DFT results

Within HSE06@PBE, ilmenite-type ZnGeO3 (R-3) (-1% biaxial strain in the (10-10) plane) is found to have a computed direct gap Eg,dir of 4.126 eV.

In the lab, CdSnO3 (Pnma) shows a band gap of 3.0 eV (powder). Within PBE, cadmium metastannate (R32) is found to have a computed direct gap Eg,dir of 0.520 eV.